DFT results

compound; symmetry; system; method; remark; work function [eV]; experimental value
ordered Ta0.5Nb0.5P; Pc, No. 7; (010) slab, 9.4 Å film; PBEsol; -; 4.03; -
Au4Si; I-42m, No. 121; (110) slab, 8.0 Å film; r2SCAN; doubtful; 4.47; -
WPt3Cu2; P4/mmm, No. 123; (110) slab, 7.8 Å film; LDA; -; 5.16; -
Ir3Co; I4/mmm; (100) surface, 3.7 Å film; HSE06; doubtful; 5.17; -
Ba6Sr2Pd; Fm-3m, No. 225; (111) slab, 7.2 Å film; HSE06; -; 2.24; -
Zr2Ti3Ge4; P21/c, No. 14; (100) slab, 13.0 Å film; LDA; -; 4.92; -
Au3In3BiSb2; P3m1, No. 156; (11-20) slab, 9.3 Å film; MS-B86bl; -; 4.16; -
RhPt2Al4; R-3m, No. 166; (0001) slab, 13.7 Å film; TM; -; 4.23; -
CoPt2; I4/mmm; (100) surface, 4.0 Å film; HSE06; -; 4.49; -
AgIn4; I4/m, No. 87; (100) slab, 10.3 Å film; PBEsol; -; 4.06; -
MnFe3Ni2; C2/m, No. 12; (001) slab, 5.2 Å film; PBEsol; -; 4.65; -
Ni3GeSi2; -; (001) thin film, about 8 Å thick ({101} on the underlying tetragonal axes), with Co for the outermost Ni; r2SCAN; doubtful; 4.38; -
ScAuSn; -; (10-10) thin film, about 8 Å thick (on the ordered crystal's own axes), with Pd for the outermost Au; HSE06; -; 4.61; -
Co; P6/mmm; (11-20) surface, 9.7 Å film; PBEsol; -; 5.07; Co (hcp, P63/mmc): work function 5 eV
Pt6Ni2Al; -; (001) film, about 8 Å thick (on the ordered crystal's own axes), with Ir for the outermost Pt; LDA; doubtful; 5.52; -
MnFe2CoNi2; P4/mmm, No. 123; (110) slab, 5.2 Å film; PBEsol; -; 4.75; -
LaPt; Fm-3m, No. 225; (110) slab, 16.8 Å film; sX-LDA; -; 3.34; -
La2YNi2B2N3; I4/mmm; (100) surface, 5.5 Å film; PBEsol; -; 2.83; -
NiCu; -; (001) film, about 12 Å thick, with Ag for the outermost Cu; r2SCAN; doubtful; 4.74; -
VIr3In2; P4/mmm; (101) surface, 8.4 Å film; PBEsol; -; 4.35; -
BaCu; R-3m, No. 166; (11-20) slab, 8.7 Å film; r²SCAN+SOC; -; 2.45; BaCu (P63/mmc): work function 2.5 eV
Ti4Ag3; I4/mmm, No. 139; (110) slab, 8.1 Å film; PBEsol; -; 4.02; -
InSbSe2; R-3m, No. 166; (10-10) slab, 4.8 Å film; r2SCAN; -; 4.62; -
Ti2Ni3; Cmcm, No. 63; (001) slab, 6.4 Å film; r²SCAN+rVV10; -; 4.33; -